ordered BaZr0.5Ti0.5N2 (space group P4mm) | r2SCAN | unit-cell parameter a: 4.067 Å | lattice parameter c: 8.285 Å | calculated density: 5.694 g/cm^3 | average nearest-neighbor distance ⟨dNN⟩: 2.192 Å
UPdSb2 (space group P4/nmm) | MS-PBEl | magnetization M: 0.0 μ_B/atom
Sr2Ti2P2OF2 (space group I4/mmm) | TPSS | near-Fermi-level density of states (DOS, window half-width ≈ 0.2 eV): 0.399 states/eV per atom
Ti2SnMoS8 (space group Pmm2) | r2SCAN+rVV10 | near-Fermi-level density of states (DOS, window half-width ≈ 0.4 eV): 0.451 states/eV per atom
Ca2MnI6 (space group P-31m), pressurized to 0.5 GPa | LDA | volume: 34 Å^3/atom
CrPd3Au (space group C2/c), nonmagnetic calculation | PBEsol | volume: 14 Å^3/atom
C28H14Cl2N4 (space group P-1), +2.25% isotropic strain within the (001) plane | r2SCAN+D3(BJ) | unit-cell parameter a: 7.371 Å | unit-cell edge length b: 8.175 Å | lattice parameter c: 9.718 Å | calculated density: 1.516 g/cm^3 | average nearest-neighbor distance ⟨dNN⟩: 1.201 Å | minimum distance from N to its nearest neighbors: 1.170 Å
TiMo2Si2C5 (space group P3m1) | OFR2 | near-Fermi-level density of states (DOS, window half-width ≈ 0.2 eV): 0.434 states/eV per atom
Hg2Mg5S4Se3 (space group R3m), +4.5% biaxial strain in (11-20), no Poisson relaxation | PBEsol | E_strain: 33.97 meV atom⁻¹ | average in-plane stress (tensile positive): 4.507 GPa
Ru2PdNiSiGe3 (space group P1), P1 order with 50% unlike pairs | HSE12s | near-Fermi-level density of states (DOS, window half-width ≈ 0.4 eV): 0.237 states/eV per atom
IrNi4CuAl4 (space group Cm), +1.5% isotropic strain within the (100) plane | PBEsol | near-Fermi-level density of states (DOS, window half-width ≈ 0.2 eV): 0.489 states/eV per atom | E_strain: 4.955 meV atom⁻¹ | average in-plane stress (tensile positive): 3.977 GPa
La3Ni2Sn7 (space group Cmmm) | WC | near-Fermi-level density of states (DOS, window half-width ≈ 0.4 eV): 0.413 states/eV per atom
B1 cadmium monoxide, +0.75% [001] uniaxial strain | PBEsol | lowest optical phonon frequency at Γ (imaginary shown as negative): 237.1 cm-1
NiCrSb2 (space group P63/mmc) | r2SCAN (remark: not the ground state) | calculated density: 7.401 g/cm^3 | average nearest-neighbor distance ⟨dNN⟩: 2.662 Å | unit-cell parameter a: 3.982 Å | lattice parameter c: 11.57 Å | mean bond length between the Cr site and its 8 nearest neighbours: 2.858 Å
Cd2Hg2ZnTe5 (space group I-4m2) | HSE06 | theoretical direct gap Eg,dir: 0.933 eV
TiSn3SSe7 (space group P3m1) | r2SCAN+D3(BJ) | formation energy from the elements: -0.7 eV/atom
Mg3Y4Fe2 (space group P2/m) | r2SCAN | K0: 45 GPa
GeSi5 (space group P3m1), +2.4% uniaxial strain along [11-20] | LDA | volume: 20 Å^3/atom
Kr (space group Im-3m) | ωB97X | theoretical direct gap Eg,dir: 12.93 eV; vs lab value: Kr (Fm-3m): band gap = 11.6 eV (exciton series limit in absorption and reflection)
Ba2PbGe2O7 (space group I4/mmm), at 10 GPa | HSE06 | theoretical band-gap energy: 3.0 eV
MnPt3Co2 (space group Pm), on the lattice of MnFe3Co2 | PBEsol | near-Fermi-level density of states (DOS, window half-width ≈ 0.2 eV): 1.270 states/eV per atom | spin polarization P close to the Fermi level: -4.02 % | maximum site-projected spin moment: 1.136 μB
In5GaP6 (space group P3m1), -1% biaxial strain in the (0001) plane | PET-OMat-S (machine-learned potential) | volume: 25 Å^3/atom
CsMg2Zn2As3 (space group Pmmm) | r2SCAN | orientationally averaged effective hole mass (harmonic average): 0.313 m_e
GeH3Cl (monochlorogermane) (space group Cmc21), +2% biaxial strain in (001), no Poisson relaxation | r2SCAN+D3(BJ) (remark: doubtful) | orientationally averaged effective hole mass (harmonic average): 1.496 m_e
ZnInGaSe3Te (space group P1), uniaxial [100] strain of +2.4%, laterally clamped | revM06 | theoretical direct gap Eg,dir: 3.365 eV
ordered Ba0.5Sr0.5GaF5 (space group Imm2) | SevenNet-l3i5 (machine-learned potential) | volume: 17 Å^3/atom
ordered Ga0.25Sc0.75N (space group Imm2) | GAM | formation energy from the elements: -0.9 eV/atom
Sr5CaO6 (space group C2/m) | v2-sregTM | orientationally averaged effective hole mass (harmonic average): 0.867 m_e
SrSn2Se3 (space group Immm), -2.4% [010] uniaxial strain | mBJ | theoretical direct gap Eg,dir: 0.987 eV
Pb3SiO5 (space group I4/mcm) | r2SCAN | formation energy from the elements: -1.8 eV/atom
Ir3AgCu2 (space group P3m1) | r2SCAN | unit-cell parameter a: 2.704 Å | lattice parameter c: 13.24 Å | calculated density: 16.07 g/cm^3 | average nearest-neighbor distance ⟨dNN⟩: 2.609 Å | minimum distance from Cu to its nearest neighbors: 2.506 Å | first-shell Cu bond distance (max.): 2.704 Å
Y4Ir7Pb6 (space group Im-3m), +0.5% [001] uniaxial strain | r2SCAN | near-Fermi-level density of states (DOS, window half-width ≈ 0.4 eV): 0.378 states/eV per atom | E_strain: 0.320 meV atom⁻¹ | uniaxial stress (tension positive): 0.964 GPa